First-principles data

PbSnGe$_{2}$Si$_{8}$ in P1, triclinic (ε$_{biax}$ = +1.2% in the (010) plane) was studied in r²SCAN, where its longest distance from Ge to its first shell of neighbours equals 2.725 Å and its strain normal to the (010) plane equals -0.642 %. ordered GeS$_{0.25}$Se$_{0.25}$Te$_{0.5}$ in R3m, rhombohedral was studied in MACE-MPA-0 (machine-learned potential), where its bulk modulus equals 28 GPa. AgPdTi$_{2}$ in P4/mmm, tetragonal was studied in r²SCAN, where its lowest optical phonon at the zone centre (negative if imaginary) equals 88.15 cm⁻¹. Within HSE, ordered W$_{2.5}$Mo$_{0.5}$Al in P$\bar{4}$m2, tetragonal is found to have a calculated band gap of 0.00 eV. Within GGA-PBEsol, ScGa2AlO6 in R-3 is found to have a formation energy of -2.56 eV per atom. Within GGA-PBEsol, CdSiF$_{6}$ in R$\bar{3}$, rhombohedral (ε$_{biax}$ = -2% in the (10$\bar{1}$0) plane) is found to have a volume of 12.4 Å³ per atom. Y$_{3}$MgO in Pm$\bar{3}$m, cubic was studied in OFR2, where its density of states within about 0.4 eV of the Fermi level equals 0.663 states/eV per atom. Within PET-OMat-S (machine-learned potential), Ba$_{2}$GeTe$_{4}$ in P2$_{1}$/m, monoclinic is found to have a formation energy of -1.04 eV per atom. magnesium telluride in F$\bar{4}$3m, cubic (ε_[001] = +2.4%, uniaxial) was studied in PET-OMat-S (machine-learned potential), where its energy relative to the unstrained cell equals 1.032 meV/atom and its uniaxial stress, positive in tension equals 0.467 GPa. CuWTi in P4/nmm, tetragonal was studied in LDA, where its density of states within about 0.2 eV of the Fermi level equals 0.537 states/eV per atom. Within r²SCAN, LiAuTiMg in F$\bar{4}$3m, cubic is found to have a hole mass (harmonic mean over directions) of 1.476 m_e. LuGeNO$_{2}$ in Imma, orthorhombic (constrained to the LaGeNO$_{2}$ lattice) was studied in MACE-MPA-0+D3(BJ) (machine-learned potential), where its lowest optical phonon at the zone centre (negative if imaginary) equals -153.8 cm⁻¹. Within GGA-PBEsol, CsCuC2 in P42/mmc (+0.75% uniaxial strain along [110]) (remark: without LO-TO splitting) is found to have a highest zone-center phonon of 1951 cm⁻¹. Measurements on unstrained CsCuC2 (P42/mmc) find a highest zone-centre phonon of 1945 cm⁻¹ (powder, Raman). Mg$_{2}$BaAs$_{2}$ in Fddd, orthorhombic was studied in LDA (remark: doubtful: it includes the strain energy of another functional's geometry), where its energy relative to the I4/mmm structure equals 37.27 meV/atom. BiRh$_{4}$Zr$_{4}$Sb$_{3}$ in P$\bar{4}$3m, cubic was studied in GGA-PBEsol, where its longitudinal speed of sound in a polycrystal equals 5.099 km/s, its transverse speed of sound in a polycrystal equals 2.692 km/s and its elastic Debye temperature equals 326.7 K. HfZrTaNb5S12 in P1 was studied in TM, where its volume equals 20.7 Å³ per atom.